{"compound": "Ba2PdO2F2", "space_group": "I4/mmm", "system": "Rb substituting for Ba, 1 in 10", "method": "r2SCAN", "electronic DOS in a window of about ±0.4 eV centered on the Fermi energy [states/eV per atom]": 0.444}
{"compound": "KSmS2", "space_group": "R-3m", "method": "HSE06", "remark": "doubtful: the run may have ended in a false, metastable or unconverged electronic or spin state", "electronic DOS in a window of about ±0.2 eV centered on the Fermi energy [states/eV per atom]": 0.743, "spin polarisation of the electronic states near the Fermi level [%]": 100, "maximum local spin moment [Bohr magnetons]": 5.246}
{"compound": "ordered MgTe0.5S0.5", "space_group": "Cm", "method": "PBEsol", "average electron effective mass [m₀]": 0.24}
{"compound": "Heusler ScPd2Sn", "space_group": "Fm-3m", "system": "(110) surface, 11.5 Å film", "method": "optB88-vdW", "remark": "doubtful: it includes the strain energy of another functional's geometry", "specific surface energy [J m-2]": 1.2}
{"compound": "W5RuPt4 (101)", "space_group": "P4/mmm", "system": "film 10.8 angstroms in thickness", "method": "vdW-DF3-opt1", "remark": "doubtful: it includes the strain energy of another functional's geometry", "specific surface energy [J m-2]": 3.2}
{"compound": "C38-type manganese aluminum germanide", "method": "r2SCAN", "electronic DOS in a window of about ±0.4 eV centered on the Fermi energy [states/eV per atom]": 0.353, "spin polarisation of the electronic states near the Fermi level [%]": 32.89, "maximum local spin moment [Bohr magnetons]": 2.638, "lab value": "ordered moment 1.4 μB (powder, for Mn, neutron diffraction)"}
{"compound": "RbMgBO3", "space_group": "P213", "system": "neutral vacant Mg site, 24-atom host supercell", "method": "HSE06", "computed max. energy gap near EF [eV]": 4.673, "computed energy gap between occupied and unoccupied states [eV]": 0.128, "total magnetic moment per cell [Bohr magnetons]": 2, "maximum local spin moment [Bohr magnetons]": 0.386}
{"compound": "Mg4Zn3NiO8", "space_group": "P3m1", "method": "rigid-ion Morse (force field)", "single-crystal elastic constant C44 [GPa]": 40.82, "highest Γ-point phonon frequency of the simulation cell [cm^-1]": 639.7, "Poisson's ratio from the Hill-averaged bulk and shear moduli": 0.384, "longitudinal acoustic velocity (polycrystalline average) [km/s]": 6.494, "transverse elastic wave velocity in the polycrystal [km/s]": 2.815, "Debye temperature from elastic wave velocities [K]": 415.0}
{"compound": "PbAl2ZrO6", "space_group": "P-3m1", "system": "(11-20) surface, 6.9 Å film", "method": "HSE06", "computed Eg^dir [eV]": 2.707}
{"compound": "FeSi-type PtAl", "system": "Ta atom occupying a Pt lattice site, 1/32 substitution", "method": "r2SCAN+rVV10", "electronic DOS in a window of about ±0.4 eV centered on the Fermi energy [states/eV per atom]": 0.215}
{"compound": "Cr2NbMoN4", "space_group": "P3m1", "system": "neutral interstitial N, 32-site supercell, all Δμ = 0 relative to the elemental phases", "method": "vdW-DF2", "remark": "doubtful: it includes the strain energy of another functional's geometry", "E_f [eV]": 3.9}
{"compound": "MgSnBi2 (110)", "space_group": "I-42d", "system": "film 7.1 angstroms in thickness", "method": "PBEsol+D3(BJ)", "remark": "doubtful: the gap is so narrow that the bands may be crossed or inverted", "computed Eg^dir [eV]": 0.321}
{"compound": "BaYCu2Ge2", "space_group": "P-3m1", "system": "neutral Ba-on-Y antisite, 24-site supercell, all Δμ = 0 relative to the elemental phases", "method": "LDA", "remark": "doubtful: it includes the strain energy of another functional's geometry", "E_f [eV]": 2.4}
{"compound": "Nb5Pd2", "space_group": "I4/mmm", "method": "PBEsol", "electronic DOS in a window of about ±0.2 eV centered on the Fermi energy [states/eV per atom]": 0.894}
{"compound": "Cd9SnSe8", "space_group": "Cm", "system": "middle one of the dopant pairs", "method": "HSE06", "computed max. energy gap near EF [eV]": 0.623, "computed energy gap between occupied and unoccupied states [eV]": 0.623}
{"compound": "Sc4AuGa3", "space_group": "Pmm2", "method": "r2SCAN", "electronic DOS in a window of about ±0.4 eV centered on the Fermi energy [states/eV per atom]": 0.725}
{"compound": "Mg14ZnGa", "space_group": "P-6m2", "system": "neutral Mg vacancy (next to 12 Mg), 48-atom cell", "method": "HSE06", "remark": "doubtful", "electronic DOS in a window of about ±0.4 eV centered on the Fermi energy [states/eV per atom]": 0.312}
{"compound": "ordered Ga0.25Al0.75P0.5As0.5 (11-20)", "space_group": "P3m1", "system": "film 7.9 angstroms in thickness", "method": "LDA", "remark": "doubtful: it includes the strain energy of another functional's geometry", "specific surface energy [J m-2]": 0.9}
{"compound": "NaLuPo2", "space_group": "R-3m", "method": "optPBE-vdW", "remark": "doubtful: it includes the strain energy of another functional's geometry", "E_f [eV per atom]": -1.0}
{"compound": "Mg2PtGaO6", "space_group": "R3", "system": "neutral O vacancy (site 2 of 2), 40-atom cell, from the pure elements", "method": "MACE-MPA-0 (machine-learned potential)", "E_f [eV]": 1.8}
{"compound": "Ti4WIn3", "space_group": "P4/mmm", "system": "neutral vacant In site (13-fold site), 32-atom host supercell", "method": "r2SCAN", "mean outward NN displacement Δr around the defect [angstrom]": -0.073, "largest host-atom relaxation distance [angstrom]": 0.148}
{"compound": "Nb3WS8", "space_group": "R-3m", "method": "r2SCAN+D3(BJ)", "ρ_calc [g/cm^3]": 5.181, "nearest-neighbor distance averaged over all atoms [angstrom]": 2.443, "unit-cell parameter a [angstrom]": 6.643, "cell length c [angstrom]": 18.09, "average distance d_avg from Nb to the 6 nearest atoms [angstrom]": 2.466, "average distance d_avg from W to the 6 nearest atoms [angstrom]": 2.427}
{"compound": "Sc2TaV5Ru8", "space_group": "I4/mmm", "method": "PET-OMat-S (machine-learned potential)", "transverse elastic wave velocity in the polycrystal [km/s]": 3.058, "Debye temperature from elastic wave velocities [K]": 416.9}
{"compound": "Sb2Se2Te", "space_group": "R3m", "method": "rVV10", "computed max. energy gap near EF [eV]": 0.475, "computed energy gap between occupied and unoccupied states [eV]": 0.475}
{"compound": "SrCa2Ga2", "space_group": "I4/mmm", "system": "(100) surface, 7.3 Å film", "method": "HSE06", "remark": "doubtful: it includes the strain energy of another functional's geometry", "specific surface energy [J m-2]": 0.6}
{"compound": "ordered Ga0.25Al0.75Sb", "space_group": "Cc", "system": "Zn atom occupying an Al lattice site (site 1 of 3), 1/12 substitution", "method": "HSE06", "remark": "doubtful: the cell isn't fully relaxed", "computed max. energy gap near EF [eV]": 1.416, "computed energy gap between occupied and unoccupied states [eV]": 0.000}
{"compound": "L12 VRh3", "system": "Si atom occupying a vanadium lattice site, 1/8 substitution", "method": "PBEsol", "substitution energy [eV]": -0.3}
{"compound": "RbAg3CdC6N6", "space_group": "P312", "system": "neutral C vacancy, 34-atom cell, from the pure elements", "method": "LDA", "remark": "doubtful: it includes the strain energy of another functional's geometry", "E_f [eV]": 3.4}
{"compound": "Sc2Co3In", "space_group": "P63/mmc", "method": "LDA", "remark": "doubtful", "magnetic moment per atom [Bohr magnetons per atom]": 0.2}
{"compound": "boron monoselenide", "space_group": "Fmm2", "system": "atomically thin sheet, 4L", "method": "rVV10", "CBM depth below vacuum [eV]": 3.4}
{"compound": "AgBiSTe", "space_group": "P4/nmm", "method": "MS1", "electronic DOS in a window of about ±0.2 eV centered on the Fermi energy [states/eV per atom]": 0.102}
{"compound": "CaInVF6", "space_group": "P312", "system": "neutral vacant F site, 27-atom host supercell", "method": "HSE06", "computed energy gap between occupied and unoccupied states [eV]": 0.525, "total magnetic moment per cell [Bohr magnetons]": 7, "maximum local spin moment [Bohr magnetons]": 2.176}